{"compound": "Sr2MoWO6", "space_group": "P-1", "method": "HISS", "calculated Eg [eV]": 0.00}
{"compound": "Y2VAu3", "space_group": "R-3m", "method": "PBEsol+DMFT", "highest long-lived on-site d-electron moment in the paramagnetic (PM) phase [Bohr magnetons]": 3.063, "largest unscreened (instantaneous) d-shell local moment [Bohr magnetons]": 3.321}
{"compound": "RbKAu2SeS", "space_group": "Amm2", "system": "+1% biaxial strain in the (001) plane", "method": "r2SCAN", "remark": "without LO-TO splitting", "highest Γ-point phonon frequency [cm^-1]": 320}
{"compound": "Ba2MgCdGa6", "space_group": "C222", "method": "MS2", "remark": "doubtful: it includes the strain energy of another functional's geometry", "formation enthalpy [eV atom⁻¹]": -0.41}
{"compound": "Ba3LaO4", "space_group": "C2/m", "system": "-4.5% biaxial strain in the (001) plane", "method": "SevenNet-0 (machine-learned potential)", "cell volume per atom [Å³/atom]": 20.3}
{"compound": "TaCo2Ni", "space_group": "P4/mmm", "method": "PET-OMat-S (machine-learned potential)", "Hill shear modulus [GPa]": 115.5, "Hill Young's modulus EH [GPa]": 295.1, "single-crystal elastic constant C11 [GPa]": 326.7, "single-crystal elastic constant C12 [GPa]": 151.8, "single-crystal elastic constant C13 [GPa]": 177.4, "single-crystal elastic constant C33 [GPa]": 325.6}
{"compound": "AlCo₂Ge₂", "space_group": "#164", "method": "vdW-DF2", "single-crystal elastic constant C33 [GPa]": 217.7, "single-crystal elastic constant C44 [GPa]": 43.07, "Poisson's ratio (Hill)": 0.310, "longitudinal sound speed in the polycrystalline material [km s⁻¹]": 5.007, "isotropic aggregate VS [km s⁻¹]": 2.628, "Debye temperature from elastic constants [K]": 355.2}
{"compound": "V₂CaO₆", "space_group": "#12", "experiment": "highest zone-centre phonon = 958 cm⁻¹ (powder, Raman spectroscopy)", "method": "PBEsol", "remark": "without LO-TO splitting", "highest Γ-point phonon frequency [cm^-1]": 995}
{"compound": "GaYO₂Te", "space_group": "#99", "method": "SevenNet-0 (machine-learned potential)", "Hill shear modulus [GPa]": 22.25, "Hill Young's modulus EH [GPa]": 60.20, "single-crystal elastic constant C11 [GPa]": 101.6, "single-crystal elastic constant C12 [GPa]": 71.74, "single-crystal elastic constant C13 [GPa]": 37.46, "single-crystal elastic constant C33 [GPa]": 119.0}
{"compound": "CdZn5STe3Se2", "space_group": "Cm", "method": "rev-vdW-DF2", "formation enthalpy [eV atom⁻¹]": -0.59}
{"compound": "RuGe₂", "space_group": "#12", "system": "+1% uniaxial strain parallel to [100]", "method": "PBEsol", "wavenumber of the lowest-lying optical phonon at the Brillouin zone centre (negative if imaginary) [cm^-1]": 120.3}
{"compound": "AgLaMgP₂", "space_group": "#8", "method": "PBEsol", "max. Γ phonon freq. (computed cell) [cm^-1]": 313.4}
{"compound": "TiZr₂VN₄", "space_group": "#65", "system": "lattice parameters set to HfZr₂TiN₄ values", "method": "LDA", "mean density of states in a window of roughly ±0.2 eV centred on EF [states/eV per atom]": 0.499, "spin polarization around the Fermi energy [%]": -4.71, "maximum spin magnetic moment on a single atom [Bohr magnetons]": 1.064}
{"compound": "Rb₂PoCl₆", "space_group": "#225", "method": "LDA", "calculated Eg [eV]": 2.64}
{"compound": "SnS", "space_group": "Pnma", "system": "+1.2% uniaxial strain along [001]", "experiment": "unstrained SnS (orthorhombic, Pnma): smallest direct gap = 1.3 eV", "method": "RS-DDH", "calculated smallest direct gap [eV]": 0.964}
{"compound": "RbHS", "space_group": "#160", "system": "under 3 GPa pressure", "method": "r2SCAN", "ε(0)": 5.3}
{"compound": "CoCa₃C₄", "space_group": "#12", "system": "(100) biaxial strain, ε∥ = +1%, ε⊥ = 0", "method": "PET-OMat-S (machine-learned potential)", "remark": "doubtful: it relaxed to a cell whose proportions differ from the given one's by over 8%", "wavenumber of the lowest-lying optical phonon at the Brillouin zone centre (negative if imaginary) [cm^-1]": 99.61}
{"compound": "SnGe3", "space_group": "R3m", "system": "+1.5% biaxial strain in the (0001) plane", "method": "r2SCAN", "cell volume per atom [Å³/atom]": 26.5}
{"compound": "Zn₂Ba₂OSe₂F₂", "space_group": "#139", "method": "PBEsol", "directional harmonic mean hole mass ⟨1/mh*⟩⁻¹ [m₀]": 1.797, "Hill shear modulus [GPa]": 28.01, "Hill Young's modulus EH [GPa]": 73.94, "single-crystal elastic constant C11 [GPa]": 115.8, "single-crystal elastic constant C12 [GPa]": 76.98}
{"compound": "NiTi₂", "space_group": "#140", "method": "r2SCAN", "mean density of states in a window of roughly ±0.2 eV centred on EF [states/eV per atom]": 1.349}
{"compound": "Sc₂Ca₂O₅", "space_group": "#123", "method": "HSE06", "wavenumber of the lowest-lying optical phonon at the Brillouin zone centre (negative if imaginary) [cm^-1]": -135.2}
{"compound": "W₂N", "space_group": "#194", "method": "r2SCAN", "remark": "without LO-TO splitting", "highest Γ-point phonon frequency [cm^-1]": 575}
{"compound": "Nb₃Ta₃C₄", "space_group": "#38", "method": "PET-OMat-S (machine-learned potential)", "isotropic aggregate VS [km s⁻¹]": 3.005, "Debye temperature from elastic constants [K]": 434.1}
{"compound": "Cr3Si-type Nb₃Sb", "system": "-1.2% equibiaxial strain in (110)", "method": "HSE06", "mean density of states in a window of roughly ±0.2 eV centred on EF [states/eV per atom]": 0.292, "strain-induced change in total energy [meV atom⁻¹]": 5.666, "mean in-plane stress σ∥ (positive = tensile) [GPa]": -4.243}